Calculated properties

FePd3Au (Cmcm) by MACE-MPA-0 (machine-learned potential) (remark: without LO-TO splitting) -> highest zone-center phonon frequency 191 cm⁻¹
C12H14N4O6Zn (P-1, triclinic) by rVV10 (remark: without LO-TO splitting) -> highest zone-center phonon frequency 3271 cm⁻¹
Rb2K2Mg2SnSi (Amm2, orthorhombic) by MACE-MPA-0 (machine-learned potential) (remark: without LO-TO splitting) -> highest zone-center phonon frequency 323 cm⁻¹
CaCd5Se6 (C2/m, monoclinic) by PET-OMat-S (machine-learned potential) (remark: without LO-TO splitting) -> highest zone-center phonon frequency 177 cm⁻¹
Pt2NiAgAl8 (P2/m, monoclinic) by MACE-MPA-0 (machine-learned potential) (remark: without LO-TO splitting) -> highest zone-center phonon frequency 349 cm⁻¹
IrPd3Ge2Si2 (P4mm, tetragonal) by PET-OMat-S (machine-learned potential) (remark: without LO-TO splitting) -> highest zone-center phonon frequency 383 cm⁻¹
V2Au3Zn (P4/mmm, tetragonal) by PET-OMat-S (machine-learned potential) (remark: not the ground state; without LO-TO splitting) -> highest zone-center phonon frequency 226 cm⁻¹
CaC2 (I4/mmm, tetragonal), -2.4% biaxial strain in the (110) plane by DFT (PBEsol) (remark: without LO-TO splitting) -> highest zone-center phonon frequency 1887 cm⁻¹ [experimental value: unstrained CaC2 (I4/mmm): highest zone-centre phonon = 1858 cm⁻¹ (Raman)]
SrNb2O6 (Pmma, orthorhombic) by MACE-MPA-0 (machine-learned potential) (remark: without LO-TO splitting) -> highest zone-center phonon frequency 818 cm⁻¹
Ag3BiO4 (P-43m, cubic) by optPBE-vdW (remark: without LO-TO splitting) -> highest zone-center phonon frequency 461 cm⁻¹
MgCo6As4 (P-6m2, hexagonal) by PET-OMat-S (machine-learned potential) (remark: without LO-TO splitting) -> highest zone-center phonon frequency 313 cm⁻¹
Ta6NiAl (Pm-3, cubic) by PET-OMat-S (machine-learned potential) (remark: without LO-TO splitting) -> highest zone-center phonon frequency 302 cm⁻¹